Benchmark for Ba5Ho8Mn4O21 (I4/m)

Volume. Calculations give 14.35 Å³/atom with r2SCAN+U. Experiment gives 14.50 Å³/atom (diffraction).